crystal & symmetry & case & experiment & method & remark & result \\
\hline
monoclinic Ag$_2$CdGeTe$_2$Se$_2$ & C2, #5 & - & - & HSE06 & - & calculated lowest direct bandgap 0.79 eV \\
monoclinic Ba$_2$LaTaO$_6$ & C2/m, #12 & - & - & HSE06 & - & calculated lowest direct bandgap 5.21 eV \\
SrBi2Te4 & R-3m & - & - & HSE06 & - & calculated lowest direct bandgap 1.12 eV \\
orthorhombic YMoO$_3$ & Pnma, #62 & - & - & HSE06 & - & calculated lowest direct bandgap 2.62 eV \\
monoclinic iridium pernitride & P2$_1$/c, #14 & - & - & HSE06 & - & calculated lowest direct bandgap 1.75 eV; calculated SOC-corrected band gap 1.10 eV \\
orthorhombic RuGa$_2$ & Fddd, #70 & - & - & r2SCAN & - & calculated lowest direct bandgap 1.13 eV \\
orthorhombic ordered Cd$_{0.25}$Zn$_{0.75}$O & Pmn2$_1$, #31 & - & Cd0.25Zn0.75O (alloy, P63mc): band gap = 2.46 eV (film, near-band-edge luminescence) & HSE06 & - & calculated lowest direct bandgap 1.99 eV; calculated SOC-corrected band gap 1.99 eV; D$_{calc}$ 5.99 g/cm³; energy relative to the most stable decomposition products 12 meV/atom \\
cubic indium phosphide & F-43m, #216 & - & band gap = 1.34 eV (zincblende, 300 K, direct), band gap = 1.42 eV (zincblende) & HSE06 & - & calculated lowest direct bandgap 1.35 eV; calculated SOC-corrected band gap 1.32 eV \\
monoclinic Ba$_2$GaSe$_4$ & P2$_1$/c, #14 & - & band gap = 1.63 eV (UV/vis/NIR diffuse reflectance) & HSE06 & - & calculated lowest direct bandgap 1.91 eV; calculated SOC-corrected band gap 1.89 eV \\
monoclinic Zr$_2$TiGeO$_8$ & P2, #3 & - & - & HSE06 & - & calculated lowest direct bandgap 4.42 eV \\
Mg9Cd7O16 & P-1 & no spin & - & r²SCANh & - & calculated lowest direct bandgap 3.51 eV; D$_{calc}$ 6.01 g/cm³ \\
hexagonal Sr$_3$AsP$_2$ & P-62m, #189 & - & - & HSE06 & - & calculated lowest direct bandgap 1.77 eV; calculated SOC-corrected band gap 1.01 eV; D$_{calc}$ 3.78 g/cm³; energy relative to the most stable decomposition products 10 meV/atom \\
hexagonal aluminum monotelluride & P6$_3$/mmc, #194 & - & - & HSE06+D3 & - & calculated lowest direct bandgap 2.60 eV; calculated SOC-corrected band gap 1.03 eV; D$_{calc}$ 4.35 g/cm³; energy relative to the most stable decomposition products 16 meV/atom \\
orthorhombic ordered ZnTe$_{0.8}$S$_{0.2}$ & Imm2, #44 & - & - & HSE06 & - & calculated lowest direct bandgap 1.89 eV; calculated SOC-corrected band gap 1.69 eV; D$_{calc}$ 5.34 g/cm³; energy relative to the most stable decomposition products 30 meV/atom \\
Ra2HoBiO6 & Fm-3m & - & - & HSE06 & 4f levels left out & calculated lowest direct bandgap 3.43 eV \\
monoclinic aluminum tantalate & C2/m, #12 & - & - & HSE06 & - & calculated lowest direct bandgap 6.11 eV \\
monoclinic Ga$_2$AlAsTe$_3$ & Pc, #7 & - & - & HSE06 & - & calculated lowest direct bandgap 1.07 eV; calculated SOC-corrected band gap 0.92 eV \\
spinel AgInCr$_4$S$_8$ & - & - & - & HSE06 & - & calculated lowest direct bandgap 1.36 eV \\
In4Te3 & Pnnm & - & band gap = 0.48 eV (In4Se3 type, orthorhombic, direct), band gap = 0.46 eV & HSE06 & - & calculated lowest direct bandgap 0.48 eV; calculated SOC-corrected band gap 0.44 eV \\
rhombohedral NaCaBr$_3$ & R-3, #148 & - & - & HSE06 & - & calculated lowest direct bandgap 5.86 eV \\
monoclinic AgPd$_2$F$_5$ & C2/m, #12 & - & - & HSE06 & - & calculated lowest direct bandgap 2.42 eV; calculated SOC-corrected band gap 2.41 eV \\
tetragonal VBO$_4$ & I-4, #82 & - & - & HSE06 & - & calculated lowest direct bandgap 4.50 eV \\
Cd4BeS5 & I-4 & - & - & HSE06 & - & calculated lowest direct bandgap 2.60 eV \\
glaserite-type K$_3$TmV$_2$O$_8$ & - & - & - & HSE06 & 4f levels left out & calculated lowest direct bandgap 5.09 eV \\